First-principles data

At the B3LYP-D3(BJ) level, HF/TFA (290 °C, 10000 Pa) (remark: the pressure is the additive's, beside 1,000 Pa of HF) shows a saddle point energy for additive-assisted oxide etching of 0.26 eV.

According to DFT-r2SCAN, Ba3La4O9 (R-3m) has a crystallographic density Dx of 6.28 g/cm3, a ΔE vs. competing phases of 46 meV/atom and an atomization energy per atom of 6.26 eV atom⁻¹.

According to DFT-r2SCAN, BaPdH (Cmcm) has an atomic volume of 20.4 Å^3/atom.

At the DFT-r2SCAN level, Ni4Ga5Sb (P3m1) shows a crystallographic density Dx of 8.15 g/cm3, a ΔE vs. competing phases of 67 meV/atom, an atomization energy per atom of 3.86 eV atom⁻¹ and a density of states at the Fermi level of 0.23 per eV per atom.

At the DFT-HSE06 level, B2AsP (Pna2_1) shows a calculated direct gap Eg^dir of 1.82 eV.

At the DFT-r2SCAN level, Ti2NbMoCu2 (Pmma) shows a net spin moment of 0.00 μ_B/atom.

According to VASP (HSE06 single points, Freysoldt), 3-fold coordinated VO with a neighboring Ge atom in ZrO2 for Δμ(O) = −3 eV (remark: Fermi level 2 eV below the conduction edge) has a defect formation energy (DFE) of 2.55 eV.

At the Band-to-band tunnelling model with HSE06 gap and PBE momentum matrix elements level, 2e15 cm-3 doped 3C-Ga3InN4 of thickness 20 µm shows a log10 of the tunneling current at the breakdown voltage of -10.6 A/cm².

At the r2SCAN+rVV10 level, SrPtGe3 (I4mm) shows a net spin moment of 0.00 μ_B/atom.

According to our DFT code (PBEsol), HfO2: the (−111) surface of monoclinic HfO2 with 5 F and 1 H added, and 2 O removed, structure 4c34fa has an E_rel (start = 0) of -0.34 eV.

According to r2SCAN+rVV10, the (001) surface of TaO(PO4) (P4/n) has an E_vac − E_VBM of 9.26 eV.

At the VASP (PBEsol with hybrid band edges) level, 10^18 cm⁻³ Mg-doped GaAs from growth at 600 °C and anion share 0.7 shows a log10 hole carrier concentration (cm-3) of 17.96, an acceptor ionization energy of 0.0203 eV, a log₁₀(compensating charge density/cm⁻³) of 14.71 and a chemical potential excess over saturation of -0.00842 eV.

At the G0W0@r2SCAN level, Na2Zn3PdCl12 (P-31m) shows a calculated Eg^G₀W₀ of 4.06 eV.

At the DFT-r2SCAN level, Li4Ca3O5 (R-3m) shows a self-trapping energy of the hole polaron of 0.43 eV and a STH level depth of 1.47 eV.

At the DFT-r2SCAN level, Tm2BC2 (I4/mmm) shows a ΔEf of -0.66 eV atom⁻¹.

At the DFT-r2SCAN level, monoclinic CuF2 shows an atomic volume of 11.5 Å^3/atom. Experiment gives it a volume of 11.45 Å³/atom (diffraction).

According to DFT-HSE06, Zn2GeS4 (I-4) has a calculated E_gap of 3.15 eV.

At the DFT code (r2SCAN) level, ZnTe, doped with 10^16.9 cm⁻³ Cu, grown at 520 °C with anion share 1 (remark: in holes, at the solubility limit) shows a log10 of the doping limit in cm⁻³ of 20.15.

At the VASP (PBEsol with hybrid band edges) level, 10^18.8 cm⁻³ Be-doped BAs from growth at 900 °C and anion share 1 shows a log10 hole carrier concentration (cm-3) of 18.80 and a chemical potential excess over saturation of -0.199 eV.

At the r2SCAN+rVV10 level, a (112)-oriented YH surface (P4_2/mmc) shows a work function Φ of 2.79 eV.

At the r2SCAN+rVV10 level, the (100) surface of TaOCl2 (C2/m) shows a surface energy σ of 0.12 J/m^2.

According to DFT-r2SCAN, GdGaAl (P-6m2) has an atomic volume of 21.8 Å^3/atom.

According to DFT-r2SCAN, ThRuGe2 (P2_1/m) has a net spin moment of 0.00 μ_B/atom.

According to DFT-HSE06, Ba4ZnN3F (I4mm) has a calculated direct gap Eg^dir of 0.99 eV.

At the DFT-r2SCAN level, Zr2FeCo (Fm-3m) shows a net spin moment of 0.32 μ_B/atom.

According to DFT-r2SCAN, a (103)-oriented CaNiPtSi2 surface (I4mm) (ISPIN = 1) has a surface energy σ of 1.23 J/m^2.

According to DFT-HSE06, ScSeCl (Pmmn) has a calculated E_gap of 2.26 eV.

According to DFT-r2SCAN, Y4Ni2ZnSn (I4/mcm) has a crystallographic density Dx of 5.79 g/cm3, a ΔE vs. competing phases of 43 meV/atom, an atomization energy per atom of 4.33 eV atom⁻¹ and a density of states at the Fermi level of 0.79 per eV per atom.

At the DFT-PBEsol level, Er2Ru2Pb (Cmmm) shows a crystallographic density Dx of 11.30 g/cm3 and a density of states at the Fermi level of 0.94 per eV per atom.

According to our DFT code (PBEsol), Si: silicon with 1 As, 1 F and 2 H added, and 2 Si removed, structure 94bae4 has an E_rel (start = 0) of -1.46 eV.

According to r2SCAN+rVV10, a (001)-oriented Bi2Pd2Pt7Te6 surface (Cm) has a surface energy σ of 0.55 J/m^2.

At the r2SCAN+U level, VMoO5 (Cm) shows a ΔEf of -2.13 eV atom⁻¹.